Calculated properties

Crystal & Symmetry & Case & Method & Remark & Theoretical smallest direct band-gap energy E_g,dir [eV] & expt. \\
\hline
Bi2Ge3O9 & No. 176 & - & HSE & - & 4.68 & - \\
Sm4GaSbS9 & No. 41 & - & r2SCAN0 & 4f levels left out & 4.06 & band gap = 2.23 eV (orthorhombic) \\
kyawthuite (BiSbO4) & No. 15 & - & DFT-LDA & - & 3.01 & - \\
Fe2(SeO3)3 & No. 176 & - & vdW-DF3-opt2 & - & 1.07 & - \\
K2CuIn3Se6 & No. 15 & - & r2SCAN0 & - & 2.90 & - \\
tetragonal CsAuCl3 perovskite & - & geometry from r2SCAN plus rVV10 nonlocal correlation & DD-RSH-CAM with spin-orbit coupling & - & 1.24 & - \\
Na5Al3F14 & No. 128 & - & HSEsol & - & 9.16 & - \\
Rb5Li6B11O22 & No. 5 & geometry: r2SCAN & G0W0 from r2SCAN & - & 7.90 & - \\
perovskite NdScO3 & - & geometry: r2SCAN & G0W0 from HSE06 & 4f levels left out & 7.38 & NdScO3 (Pnma): band gap = 5.52 eV (film, ellipsometry) \\
γ-Ge3N4 & No. 227 & geometry: r2SCAN & G0W0 from r2SCAN & - & 3.68 & - \\
Ag5IO6 & No. 167 & geometry: r2SCAN & HSE & - & 1.18 & band gap = 1.4 eV (optical) \\
rhombohedral AgTaO3 & No. 161 & geometry: r2SCAN & DD-r2SCANH with spin-orbit coupling & - & 3.74 & - \\
YNiSb & No. 216 & - & r2SCAN, corrected for spin-orbit coupling & - & 1.16 & - \\
half-Heusler HfPdSn & No. 216 & - & HSE & - & 1.76 & - \\
CsSbSe2 & No. 14 & geometry from r2SCAN plus rVV10 nonlocal correlation & QSGW with the vertex & - & 2.76 & - \\
orthorhombic PdSe2 & Pbca & - & PBE0 & - & 2.66 & - \\
orthorhombic perovskite SmFeO3 & - & - & BEEF-vdW & 4f levels left out & 0.84 & optical gap = 2.06 eV \\
NaInTe2 & No. 140 & geometry from r2SCAN plus rVV10 nonlocal correlation & QSGW & - & 2.19 & - \\
CsVO3 & Pbcm & - & BEEF-vdW & - & 3.10 & - \\
pyrochlore Y2Ti2O7 & - & geometry: r2SCAN & mBJ & - & 3.64 & - \\
Gd3Ga5O12 & No. 230 & - & HSE & - & 5.17 & band gap = 5.7 eV (garnet, 298 K) \\
Cs2AgF4 & No. 64 & - & HSEsol & - & 3.16 & - \\
forsterite (Mg2SiO4) & Pnma & on the r2SCAN structure & r2SCANh & - & 6.55 & band gap = 8.4 eV (forsterite, single crystal) \\
KIn(TeO3)2 & No. 62 & geometry: r2SCAN & HSE06 with spin-orbit coupling & - & 4.10 & - \\
α-BaZn2As2 & Pnma & - & HSEsol & - & 0.68 & - \\
Ba2B10O17 & P-1 & on the r2SCAN structure & PBE0 & it relaxed far from the starting structure & 8.48 & - \\
chernovite-(Y) (YAsO4) & - & geometry: r2SCAN & QSGW with the vertex & - & 7.93 & - \\
Ba6BiB3S12 & No. 14 & geometry from r2SCAN plus rVV10 nonlocal correlation & G0W0 from r2SCAN & - & 4.01 & - \\
zircon-type ScPO4 & - & - & HSE & - & 6.99 & - \\
Mg10Si3O14(OH)4 & No. 34 & - & LAK & - & 6.30 & - \\
rock-salt VN & - & - & r2SCAN0 & - & 2.69 & - \\
SeO2 & P42/mbc & - & PBE0 & - & 6.36 & - \\